Compound & Space group & System & Functional & Remark & Result & expt. \\
\hline
ordered BeCdSe$_{0.5}$Te$_{1.5}$ & R3m & - & DFT-PBE & doubtful & static k value 10.8 & - \\
zinc-blende ScN & F-43m & - & DFT-PBEsol & - & cell volume per atom 14.2 Å^3/atom & ScN (Fm-3m): volume 11.39 Å³/atom (diffraction) \\
GeS & - & sheet, +1.2% uniaxial strain in its plane, at right angles to a shortest lattice vector & DFT-PBEsol & - & min. optical phonon freq. at Γ (imag. as negative) 83.69 cm⁻¹ & - \\
W2SSeTe2 & P3m1 & at 1 GPa & rev-vdW-DF2 & - & conduction-band effective mass 0.47 mₑ & - \\
Ag12 Sb1 Sn3 & Pmm2 & [100] axis strained uniaxially by +0.5% & DFT-PBEsol & - & density of states within about 0.4 eV of the Fermi energy 0.253 states/eV per atom; energy difference ΔE with respect to the unstrained lattice 0.137 meV/atom; uniaxial stress (tension positive) 0.422 GPa & - \\
ordered CuIn$_{0.5}$Al$_{0.5}$O$_{2}$ & C2/m & - & DFT-PBEsol & doubtful & orientationally averaged effective hole mass (harmonic average) 2.736 mₑ & - \\
Ba1 Hf2 O6 Pb1 & P4/mmm & - & DFT-PBEsol & - & enthalpy of formation -2.96 eV/atom & - \\
Ga3B2NP4 & R3m & +6.75% shear strain between [0001] and [11-20] & DFT (LDA) & - & energy difference ΔE with respect to the unstrained lattice 13.56 meV/atom; τ 4.315 GPa & - \\
Sb2 Se3 & C2/m & - & r2SCAN+D3(BJ) & doubtful: it includes the strain energy of another functional's geometry & enthalpy of formation -0.25 eV/atom & Sb2 Se3 (Pnma): formation enthalpy -127.9 kJ/mol (powder, 298.15 K, direct-synthesis block calorimetry) \\
As2 Ca1 Zn2 & P$\bar{3}$m1 & - & DFT (r2SCAN) & - & computed electronic band gap 0.86 eV & - \\
F1 N1 Sr2 & R$\bar{3}$m & - & DFT-PBE & - & G$_{H}$ 32.46 GPa; modulus of elasticity (Hill average) 81.20 GPa; second-order elastic constant C$_{11}$ 118.3 GPa; second-order elastic constant C$_{12}$ 32.27 GPa; second-order elastic constant C$_{13}$ 27.65 GPa & - \\
N1 Nb1 & Fm$\bar{3}$m & - & SCAN & - & cell volume per atom 10.9 Å^3/atom & volume 10.47 Å³/atom (diffraction) \\
F3 Mg1 N3 Pt3 & Pm & biaxially strained by -3% in the (001) plane & DFT-PBE & - & maximum distance from Pt to its first-shell neighbors 2.090 Å; out-of-plane strain normal to (001) 1.319 % & - \\
Al6 Ga1 P7 & R3m & - & MACE-MPA-0+D3(BJ) (machine-learned potential) & - & G$_{H}$ 43.05 GPa; modulus of elasticity (Hill average) 112.8 GPa; second-order elastic constant C$_{11}$ 169.2 GPa; second-order elastic constant C$_{12}$ 70.65 GPa; second-order elastic constant C$_{13}$ 57.59 GPa; second-order elastic constant C$_{33}$ 180.1 GPa & - \\
InP & P-6m2 & - & GFN1-xTB (tight binding) & - & G$_{H}$ 37.42 GPa; modulus of elasticity (Hill average) 98.26 GPa; total energy per atom referenced to the wurtzite (B4) structure 154.1 meV/atom & InP (F-43m): shear modulus 33 GPa; InP (zincblende, F-43m): Young's modulus 92 GPa (single crystal, 300 K, any direction within (111) plane, derived from measured elastic constants, ultrasound velocity) \\
ordered Cd$_{0.2}$Hg$_{0.8}$S & R3m & - & PET-MAD-S 1.6+D3(BJ) (machine-learned potential) & - & second-order elastic constant C$_{44}$ 9.56 GPa & - \\